DFT results

crystal & symmetry & system & measured & method & remark & result \\
\hline
CSi$_5$Sn$_2$(010) surface & Cm, #8 & 3.9 Å film & - & r2SCAN & - & theoretical smallest direct gap 0.638 eV \\
GeO$_4$Ra$_2$(001) surface & I4/mmm, #139 & 20.0 Å film & - & HSE06 & - & theoretical smallest direct gap 3.067 eV \\
avogadrite (BF$_4$K) & Pnma, #62 & - & - & HISS & - & theoretical smallest direct gap 11.55 eV \\
BiO$_3$Sc(001) surface & P2$_1$/c, #14 & 15.0 Å film & - & HISS & - & theoretical smallest direct gap 4.610 eV \\
Ge$_3$Se$_2$Sn$_2$Te$_3$ & R3m, #160 & - & - & SCAN & - & theoretical smallest direct gap 0.516 eV \\
Hg$_2$MgSSe$_2$(100) surface & Cmc2$_1$, #36 & 12.7 Å film & - & HSE06 & - & theoretical smallest direct gap 2.011 eV \\
GeN$_2$Sr$_6$(010) surface & C2/m, #12 & 7.9 Å film & - & r2SCAN & doubtful: the gap is so narrow that the bands may be crossed or inverted & theoretical smallest direct gap 0.033 eV \\
GeSn$_4$Te$_5$(100) surface & I4, #79 & 14.7 Å film & - & HSEsol & doubtful: the k-mesh, or the interpolation on it, may be too coarse & theoretical smallest direct gap 0.854 eV \\
AlAsInSb(11-20) surface & P3m1, #156 & 6.5 Å film & - & r2SCAN & - & theoretical smallest direct gap 0.884 eV \\
BaSrZnP2 & Cmc21 & - & - & vdW-DF3-opt2 & - & theoretical smallest direct gap 0.656 eV \\
marcasite-type OsTe$_2$ & - & - & - & PBEsol & - & theoretical smallest direct gap 0.990 eV \\
HfZrS3Te & Pm & - & - & HSE06+D3 & - & theoretical smallest direct gap 0.694 eV \\
Sc6TeO12 & R-3 & - & - & HSE06 & - & theoretical smallest direct gap 5.571 eV \\
S$_3$SnSr(11-20) surface & R-3, #148 & 10.2 Å film & - & HSE06 & - & theoretical smallest direct gap 2.058 eV \\
AuNaO$_2$ & Cmcm, #63 & - & - & HISS & - & theoretical smallest direct gap 4.476 eV \\
WSTe & Imm2 & sheet, 2 layers & - & HSE06+D3(BJ) & - & theoretical smallest direct gap 1.645 eV; m$_h$* (harmonic average over directions) 2.626 m0 \\
BrI$_3$Mg$_2$ & Pm, #6 & isolated sheet, 3 layers & - & HSE06+D3 & - & theoretical smallest direct gap 4.601 eV \\
AlAs$_3$GaIn(11-20) surface & P3m1, #156 & 10.3 Å film & - & HSE06 & - & theoretical smallest direct gap 1.783 eV \\
MgO$_6$Zn$_5$(100) surface & C2/m, #12 & 19.1 Å film & - & HISS & - & theoretical smallest direct gap 3.630 eV \\
AlInN$_2$ & Pna2$_1$, #33 & - & Al0.5In0.5N (alloy, wurtzite, P63mc): optical gap = 2.56 eV (film, sputtered on sapphire, degenerate n-type 10^20-10^21 cm-3, Burstein-Moss shifted) & HSE06 & - & theoretical smallest direct gap 2.828 eV \\
α-cristobalite O$_2$Si(001) surface & - & 8.8 Å film & bulk O2Si (P42/mnm): optical gap = 8.75 eV (single crystal, 290 K, optical absorption threshold) & r2SCAN & - & theoretical smallest direct gap 4.351 eV \\
K$_2$PtSb$_2$ & Cmcm, #63 & - & - & HISS & - & theoretical smallest direct gap 1.313 eV \\
Cs5CuSb2 & R-3m & (11-20) surface, 15.9 Å film & - & LDA & - & theoretical smallest direct gap 0.267 eV \\
Cs$_2$F$_5$OSb(100) surface & I4mm, #107 & 12.6 Å film & - & PBEsol & - & theoretical smallest direct gap 3.091 eV \\
Pb3O4 & Pbam & (100) surface, 13.6 Å film & - & LDA & - & theoretical smallest direct gap 1.441 eV \\
CaSn2O3 & Pnma & sheet, 1 layer & - & HISS & - & theoretical smallest direct gap 3.211 eV \\
As$_2$S$_6$Sn$_3$(10-11) surface & P-3, #147 & 13.2 Å film & - & SCAN+rVV10 & - & theoretical smallest direct gap 1.515 eV \\
RuAsSe & P21 & (100) surface, 11.2 Å film & - & HSE06 & - & theoretical smallest direct gap 0.791 eV \\
MgCd4Se2Te3 & R3m & (11-20) surface, 8.9 Å film & - & HSE03 & - & theoretical smallest direct gap 2.115 eV \\
HgO$_2$Rb$_2$ & I4/mmm, #139 & - & - & HSE06 & - & theoretical smallest direct gap 3.640 eV \\
Br$_2$Cs & I4/mmm, #139 & - & - & HSE06 & - & theoretical smallest direct gap 3.232 eV \\
Br$_6$NaRb$_2$Rh(10-10) surface & P-3m1, #164 & 12.7 Å film & - & HSE06 & - & theoretical smallest direct gap 3.236 eV \\